Simulation summary

According to r²SCAN, Co3Mn [I4/mmm] has a net magnetic moment μ of 2.08 μB per atom. Measurements on Co0.75Mn0.25 (alloy, Fm-3m) find a saturation moment per atom of 0.5 μB (magnetisation).